zinc-blende GaAs (F-43m) | PBEsol on HSE06 bands + spin-orbit coupling | spherically averaged electron mobility μ_n (300 K): 9325 cm²/(V s) | hole mobility at 300 K averaged over x, y and z: 415.4 cm²/(V s); vs measured: electron mobility = 8500 cm²/(V s) (cubic, 300 K), hole mobility = 400 cm²/(V s) (low field)
zinc-blende AlAs, ε_biax = -1% in the (111) plane | PBEsol on HSE06 bands + spin-orbit coupling | spherically averaged electron mobility μ_n (300 K): 493.2 cm²/(V s) | mean μ_e in the strained plane at 300 K: 467.9 cm²/(V s) | out-of-plane electron mobility at 300 K under in-plane strain: 543.7 cm²/(V s) | hole mobility at 300 K averaged over x, y and z: 282.3 cm²/(V s) | ⟨μ_h⟩ in the strained plane (300 K): 369.9 cm²/(V s) | hole drift mobility perpendicular to the plane of strain (T = 300 K): 107.1 cm²/(V s); vs measured: unstrained AlAs (F-43m): hole mobility = 105 cm²/(V s) (300 K, Hall mobility, relatively pure samples); unstrained AlAs (zincblende, F-43m): electron mobility = 294 cm²/(V s) (300 K, drift mobility)
ordered ZnS0.5Te0.5 (#160), ε_biax = +1% in the (10-10) plane | PBEsol on HSE06 bands + spin-orbit coupling | spherically averaged electron mobility μ_n (300 K): 428.4 cm²/(V s) | mean μ_e in the strained plane at 300 K: 435.5 cm²/(V s) | out-of-plane electron mobility at 300 K under in-plane strain: 414.0 cm²/(V s) | hole mobility at 300 K averaged over x, y and z: 143.6 cm²/(V s) | ⟨μ_h⟩ in the strained plane (300 K): 102.6 cm²/(V s) | hole drift mobility perpendicular to the plane of strain (T = 300 K): 225.4 cm²/(V s)
Sn2GeSi (P-4m2), at 8 GPa | PBEsol on HSE06 bands + spin-orbit coupling (remark: doubtful) | spherically averaged electron mobility μ_n (300 K): 1239 cm²/(V s) | basal-plane electron mobility at 300 K: 823.8 cm²/(V s)
MgZrN2 (R-3m), -1% biaxial strain in the (0001) plane | PBEsol on HSE06 bands + spin-orbit coupling | spherically averaged electron mobility μ_n (300 K): 296.4 cm²/(V s) | mean μ_e in the strained plane at 300 K: 304.1 cm²/(V s) | out-of-plane electron mobility at 300 K under in-plane strain: 281.0 cm²/(V s) | hole mobility at 300 K averaged over x, y and z: 93.95 cm²/(V s) | ⟨μ_h⟩ in the strained plane (300 K): 114.2 cm²/(V s) | hole drift mobility perpendicular to the plane of strain (T = 300 K): 53.34 cm²/(V s)
ordered Ge0.75Si0.25 (#160) | PBEsol on HSE06 bands + spin-orbit coupling (remark: doubtful) | spherically averaged electron mobility μ_n (300 K): 989.8 cm²/(V s) | basal-plane electron mobility at 300 K: 879.5 cm²/(V s) | mobility of electrons parallel to the c axis at T = 300 K: 1211 cm²/(V s) | mean μ_e in the strained plane at 300 K: 879.5 cm²/(V s) | out-of-plane electron mobility at 300 K under in-plane strain: 1211 cm²/(V s); vs measured: Ge0.75Si0.25 (alloy, Fd-3m): electron mobility = 370 cm²/(V s) (2.9e+16 carriers per cm³)
intermetallic LiTiPdAl (#216) | PBEsol on HSE06 bands + spin-orbit coupling | spherically averaged electron mobility μ_n (300 K): 35.91 cm²/(V s) | hole mobility at 300 K averaged over x, y and z: 55.35 cm²/(V s)
ordered Sc0.25Ga0.25Al0.5N (#65), uniaxial strain ∥ [100]: -1.2% | PBEsol on HSE06 bands + spin-orbit coupling | spherically averaged electron mobility μ_n (300 K): 234.8 cm²/(V s) | electron mobility along the stress direction at 300 K: 337.2 cm²/(V s) | μ_n (⊥ stress, avg., 300 K): 183.6 cm²/(V s) | hole mobility at 300 K averaged over x, y and z: 114.0 cm²/(V s) | 300 K mobility of holes in the loading direction: 214.1 cm²/(V s) | average μ_h normal to the stress axis at 300 K: 63.95 cm²/(V s)
B3 BeTe, ε_biax = +1.2% in the (110) plane | PBEsol on HSE06 bands + spin-orbit coupling | spherically averaged electron mobility μ_n (300 K): 338.1 cm²/(V s) | mean μ_e in the strained plane at 300 K: 364.6 cm²/(V s) | out-of-plane electron mobility at 300 K under in-plane strain: 285.1 cm²/(V s) | hole mobility at 300 K averaged over x, y and z: 596.8 cm²/(V s) | ⟨μ_h⟩ in the strained plane (300 K): 424.4 cm²/(V s) | hole drift mobility perpendicular to the plane of strain (T = 300 K): 941.6 cm²/(V s); vs measured: unstrained BeTe (zincblende, F-43m): hole mobility = 20 cm²/(V s) (298 K)
ordered AlAs0.5Sb0.5 (#156), ε_biax = +0.5% in the (0001) plane | PBEsol on HSE06 bands + spin-orbit coupling | spherically averaged electron mobility μ_n (300 K): 3026 cm²/(V s) | mean μ_e in the strained plane at 300 K: 3230 cm²/(V s) | out-of-plane electron mobility at 300 K under in-plane strain: 2617 cm²/(V s) | hole mobility at 300 K averaged over x, y and z: 638.8 cm²/(V s) | ⟨μ_h⟩ in the strained plane (300 K): 871.1 cm²/(V s) | hole drift mobility perpendicular to the plane of strain (T = 300 K): 174.3 cm²/(V s)
2H-WS2, uniaxial strain ∥ [1-100]: -1% | PBEsol on HSE06 bands + spin-orbit coupling | spherically averaged electron mobility μ_n (300 K): 244.9 cm²/(V s) | electron mobility along the stress direction at 300 K: 245.6 cm²/(V s) | μ_n (⊥ stress, avg., 300 K): 244.5 cm²/(V s) | hole mobility at 300 K averaged over x, y and z: 835.8 cm²/(V s) | 300 K mobility of holes in the loading direction: 879.1 cm²/(V s) | average μ_h normal to the stress axis at 300 K: 814.1 cm²/(V s)
ordered Ga0.5Al0.5N (#115), ε_biax = +0.8% in the (001) plane | PBEsol on HSE06 bands + spin-orbit coupling | spherically averaged electron mobility μ_n (300 K): 1210 cm²/(V s) | mean μ_e in the strained plane at 300 K: 1210 cm²/(V s) | out-of-plane electron mobility at 300 K under in-plane strain: 1210 cm²/(V s); vs measured: Ga0.5Al0.5N (alloy, P63mc): electron mobility = 74 cm²/(V s) (film, 4.4e+18 carriers per cm³, n-type, Si-In co-doped)
r-BN (#160), ε_biax = +1% in the (0001) plane | PBEsol on HSE06 bands + spin-orbit coupling (remark: doubtful: the result may have an error that comes from the set-up or the analysis) | spherically averaged electron mobility μ_n (300 K): 286.4 cm²/(V s) | mean μ_e in the strained plane at 300 K: 343.4 cm²/(V s) | out-of-plane electron mobility at 300 K under in-plane strain: 172.6 cm²/(V s); vs measured: unstrained BN (cubic, F-43m): electron mobility = 200 cm²/(V s) (300 K)
zinc telluride (ZnTe) (#166) | PBEsol on HSE06 bands + spin-orbit coupling | spherically averaged electron mobility μ_n (300 K): 338.9 cm²/(V s) | basal-plane electron mobility at 300 K: 506.4 cm²/(V s) | mobility of electrons parallel to the c axis at T = 300 K: 4.081 cm²/(V s) | hole mobility at 300 K averaged over x, y and z: 129.7 cm²/(V s) | μ_h in the basal plane at 300 K: 85.66 cm²/(V s) | hole mobility μ_h along [001] at 300 K: 217.8 cm²/(V s); vs measured: ZnTe (F-43m): electron mobility = 340 cm²/(V s) (298 K), hole mobility = 100 cm²/(V s) (298 K); ZnTe (zinc blende, F-43m): hole mobility = 100 cm²/(V s) (approximate); ZnTe (zincblende, F-43m): electron mobility = 330 cm²/(V s), electron mobility = 340 cm²/(V s) (300 K, intrinsic)
yttrium scandium indium nitride (YSc2InN4) (#47), ε_biax = +0.75% in the (010) plane | PBEsol on HSE06 bands + spin-orbit coupling | spherically averaged electron mobility μ_n (300 K): 163.7 cm²/(V s) | mean μ_e in the strained plane at 300 K: 221.8 cm²/(V s) | out-of-plane electron mobility at 300 K under in-plane strain: 47.58 cm²/(V s)
rutile GeO2 (P42/mnm) | PBEsol on HSE06 bands + spin-orbit coupling | spherically averaged electron mobility μ_n (300 K): 430.3 cm²/(V s) | basal-plane electron mobility at 300 K: 378.5 cm²/(V s) | mobility of electrons parallel to the c axis at T = 300 K: 534.1 cm²/(V s) | electron mobility along the stress direction at 300 K: 534.1 cm²/(V s) | μ_n (⊥ stress, avg., 300 K): 378.5 cm²/(V s)
ordered Si0.5Sn0.5 (#44), 2 GPa | PBEsol on HSE06 bands + spin-orbit coupling (remark: doubtful) | spherically averaged electron mobility μ_n (300 K): 3120 cm²/(V s)
GaBP2 (#160), ε_biax = +1.5% in the (10-10) plane | PBEsol on HSE06 bands + spin-orbit coupling | spherically averaged electron mobility μ_n (300 K): 616.9 cm²/(V s) | mean μ_e in the strained plane at 300 K: 693.1 cm²/(V s) | out-of-plane electron mobility at 300 K under in-plane strain: 464.3 cm²/(V s) | hole mobility at 300 K averaged over x, y and z: 639.7 cm²/(V s) | ⟨μ_h⟩ in the strained plane (300 K): 360.7 cm²/(V s)
Al2CO (#115) | PBEsol on HSE06 bands + spin-orbit coupling | spherically averaged electron mobility μ_n (300 K): 519.3 cm²/(V s) | basal-plane electron mobility at 300 K: 317.2 cm²/(V s) | mobility of electrons parallel to the c axis at T = 300 K: 923.4 cm²/(V s) | hole mobility at 300 K averaged over x, y and z: 61.94 cm²/(V s) | μ_h in the basal plane at 300 K: 87.30 cm²/(V s) | hole mobility μ_h along [001] at 300 K: 11.22 cm²/(V s)
2H-WSe2, ε_biax = +0.75% in the (0001) plane | PBEsol on HSE06 bands + spin-orbit coupling (remark: doubtful) | spherically averaged electron mobility μ_n (300 K): 151.4 cm²/(V s) | mean μ_e in the strained plane at 300 K: 155.3 cm²/(V s); vs measured: unstrained WSe2 (P63/mmc): electron mobility = 100 cm²/(V s)
GaAl2N3 (P3m1), -2% uniaxial strain along [0001] | PBEsol on HSE06 bands + spin-orbit coupling | spherically averaged electron mobility μ_n (300 K): 510.6 cm²/(V s) | electron mobility along the stress direction at 300 K: 473.5 cm²/(V s) | μ_n (⊥ stress, avg., 300 K): 529.2 cm²/(V s) | hole mobility at 300 K averaged over x, y and z: 32.85 cm²/(V s) | 300 K mobility of holes in the loading direction: 4.495 cm²/(V s) | average μ_h normal to the stress axis at 300 K: 47.03 cm²/(V s)
BeZnS2 (P-4m2) | PBEsol on HSE06 bands + spin-orbit coupling (remark: doubtful) | spherically averaged electron mobility μ_n (300 K): 137.4 cm²/(V s) | basal-plane electron mobility at 300 K: 112.1 cm²/(V s) | mobility of electrons parallel to the c axis at T = 300 K: 188.0 cm²/(V s) | mean μ_e in the strained plane at 300 K: 112.1 cm²/(V s) | out-of-plane electron mobility at 300 K under in-plane strain: 188.0 cm²/(V s) | hole mobility at 300 K averaged over x, y and z: 78.11 cm²/(V s)
ordered Ga0.5Al1.5NP (#6) | PBEsol on HSE06 bands + spin-orbit coupling | spherically averaged electron mobility μ_n (300 K): 894.9 cm²/(V s) | electron mobility along the stress direction at 300 K: 869.2 cm²/(V s) | μ_n (⊥ stress, avg., 300 K): 907.8 cm²/(V s) | hole mobility at 300 K averaged over x, y and z: 123.0 cm²/(V s) | 300 K mobility of holes in the loading direction: 9.930 cm²/(V s) | average μ_h normal to the stress axis at 300 K: 179.6 cm²/(V s)
CdZnSe2 (P-4m2), -2% biaxial strain in the (001) plane | PBEsol on HSE06 bands + spin-orbit coupling | spherically averaged electron mobility μ_n (300 K): 751.4 cm²/(V s) | mean μ_e in the strained plane at 300 K: 751.5 cm²/(V s) | out-of-plane electron mobility at 300 K under in-plane strain: 751.1 cm²/(V s) | hole mobility at 300 K averaged over x, y and z: 89.01 cm²/(V s) | ⟨μ_h⟩ in the strained plane (300 K): 101.5 cm²/(V s) | hole drift mobility perpendicular to the plane of strain (T = 300 K): 63.96 cm²/(V s)
Se2S (#5), ε_biax = -1.2% in the (010) plane | PBEsol on HSE06 bands + spin-orbit coupling | spherically averaged electron mobility μ_n (300 K): 37.93 cm²/(V s) | mean μ_e in the strained plane at 300 K: 43.81 cm²/(V s) | out-of-plane electron mobility at 300 K under in-plane strain: 26.17 cm²/(V s) | hole mobility at 300 K averaged over x, y and z: 51.10 cm²/(V s) | ⟨μ_h⟩ in the strained plane (300 K): 68.66 cm²/(V s) | hole drift mobility perpendicular to the plane of strain (T = 300 K): 15.98 cm²/(V s)
GaS (R3m), +1.5% biaxial strain in the (0001) plane | PBEsol on HSE06 bands + spin-orbit coupling | spherically averaged electron mobility μ_n (300 K): 90.94 cm²/(V s) | mean μ_e in the strained plane at 300 K: 97.25 cm²/(V s) | out-of-plane electron mobility at 300 K under in-plane strain: 78.31 cm²/(V s) | hole mobility at 300 K averaged over x, y and z: 75.65 cm²/(V s) | ⟨μ_h⟩ in the strained plane (300 K): 26.86 cm²/(V s) | hole drift mobility perpendicular to the plane of strain (T = 300 K): 173.2 cm²/(V s); vs measured: unstrained GaS (P63/mmc): electron mobility = 12 cm²/(V s) (Hall mobility), hole mobility = 80 cm²/(V s)
tantalum nitride (TaN) (#109), ε_biax = +0.8% in the (001) plane | PBEsol on HSE06 bands + spin-orbit coupling | spherically averaged electron mobility μ_n (300 K): 505.0 cm²/(V s) | mean μ_e in the strained plane at 300 K: 506.8 cm²/(V s) | out-of-plane electron mobility at 300 K under in-plane strain: 501.4 cm²/(V s) | hole mobility at 300 K averaged over x, y and z: 4263 cm²/(V s) | ⟨μ_h⟩ in the strained plane (300 K): 5164 cm²/(V s) | hole drift mobility perpendicular to the plane of strain (T = 300 K): 2462 cm²/(V s)
zinc-blende GaSb (#216), ε_biax = -1.2% in the (111) plane | PBEsol on HSE06 bands + spin-orbit coupling | spherically averaged electron mobility μ_n (300 K): 15140 cm²/(V s) | mean μ_e in the strained plane at 300 K: 15070 cm²/(V s) | out-of-plane electron mobility at 300 K under in-plane strain: 15260 cm²/(V s) | hole mobility at 300 K averaged over x, y and z: 2300 cm²/(V s) | ⟨μ_h⟩ in the strained plane (300 K): 3091 cm²/(V s) | hole drift mobility perpendicular to the plane of strain (T = 300 K): 720.0 cm²/(V s); vs measured: unstrained GaSb (F-43m): electron mobility = 3000 cm²/(V s) (300 K, handbook's upper value for pure samples); unstrained GaSb (zinc blende, F-43m): hole mobility = 0.085 m²/(V s) (298 K)
Al2CS (#115), 1.5 GPa | PBEsol on HSE06 bands + spin-orbit coupling | spherically averaged electron mobility μ_n (300 K): 864.7 cm²/(V s) | basal-plane electron mobility at 300 K: 857.4 cm²/(V s) | mobility of electrons parallel to the c axis at T = 300 K: 879.3 cm²/(V s) | hole mobility at 300 K averaged over x, y and z: 175.9 cm²/(V s) | μ_h in the basal plane at 300 K: 118.0 cm²/(V s) | hole mobility μ_h along [001] at 300 K: 291.7 cm²/(V s)
ordered Ga0.5Al0.5P (#160), ε_biax = +1.5% in the (0001) plane | PBEsol on HSE06 bands + spin-orbit coupling | spherically averaged electron mobility μ_n (300 K): 271.8 cm²/(V s) | mean μ_e in the strained plane at 300 K: 298.7 cm²/(V s) | out-of-plane electron mobility at 300 K under in-plane strain: 218.0 cm²/(V s) | ⟨μ_h⟩ in the strained plane (300 K): 91.79 cm²/(V s)
strontium aluminum carbide (SrAl2C2) (#164), ε_biax = +1.6% in the (0001) plane | PBEsol on HSE06 bands + spin-orbit coupling | spherically averaged electron mobility μ_n (300 K): 191.7 cm²/(V s) | mean μ_e in the strained plane at 300 K: 239.9 cm²/(V s) | out-of-plane electron mobility at 300 K under in-plane strain: 95.29 cm²/(V s) | hole mobility at 300 K averaged over x, y and z: 60.10 cm²/(V s) | ⟨μ_h⟩ in the strained plane (300 K): 72.22 cm²/(V s) | hole drift mobility perpendicular to the plane of strain (T = 300 K): 35.88 cm²/(V s)
ordered Si0.5Ge0.5 (#44) | PBEsol on HSE06 bands + spin-orbit coupling (remark: doubtful) | spherically averaged electron mobility μ_n (300 K): 4836 cm²/(V s) | mean μ_e in the strained plane at 300 K: 4227 cm²/(V s) | out-of-plane electron mobility at 300 K under in-plane strain: 6056 cm²/(V s) | hole mobility at 300 K averaged over x, y and z: 1707 cm²/(V s) | ⟨μ_h⟩ in the strained plane (300 K): 1332 cm²/(V s) | hole drift mobility perpendicular to the plane of strain (T = 300 K): 2457 cm²/(V s)